Calculated properties

At the DFT-PBEsol level, Pb3ZrRu2O9 (space group Cmmm) shows an atomic volume of 12.8 Å³ per atom.
According to MACE-MPA-0 (machine-learned potential), theta-Al2O3 has an atomic volume of 9.7 Å³ per atom. When it is measured, the volume is 9.37 Å³/atom (diffraction).
According to PET-OMAD-S+D3(BJ) (machine-learned potential), Hg4GeS6 (space group Cc) (+0.75% biaxial strain in the (001) plane) has an atomic volume of 22.5 Å³ per atom.
At the Stillinger-Weber (force field) level, ordered Cd0.75Zn0.25S (space group P-43m) (at 1.5 GPa) shows an atomic volume of 23.0 Å³ per atom.
At the RPBE level, MgSnZn2O4 (space group Pm) shows an atomic volume of 14.5 Å³ per atom.
According to SevenNet-0 (machine-learned potential), YSi2TaO8 (space group I-4m2) has an atomic volume of 11.3 Å³ per atom.
According to PBE+U, OsNi2GaO6 (space group P2_1/c) has an atomic volume of 10.3 Å³ per atom.
According to DFT-PBEsol, beta-NiZn (space group Pm-3m) has an atomic volume of 11.5 Å³ per atom. As measured, it has a volume of 12.30 Å³/atom (diffraction).
According to DFT-PBE, ordered BaZr0.5Ti0.5O3 (space group Fm-3m) (at 5 GPa) has an atomic volume of 13.6 Å³ per atom.
At the SevenNet-l3i5+D3(BJ) (machine-learned potential) level, half-Heusler ScPdSb (space group F-43m) (+1.5% biaxial strain in the (110) plane) shows an atomic volume of 21.0 Å³ per atom.
According to MACE-MPA-0 (machine-learned potential), ScSi2TaO8 (space group I-4) has an atomic volume of 9.7 Å³ per atom.
According to PET-MAD-S 1.6 (machine-learned potential), ScYAl2N4 (space group Pm) has an atomic volume of 13.3 Å³ per atom.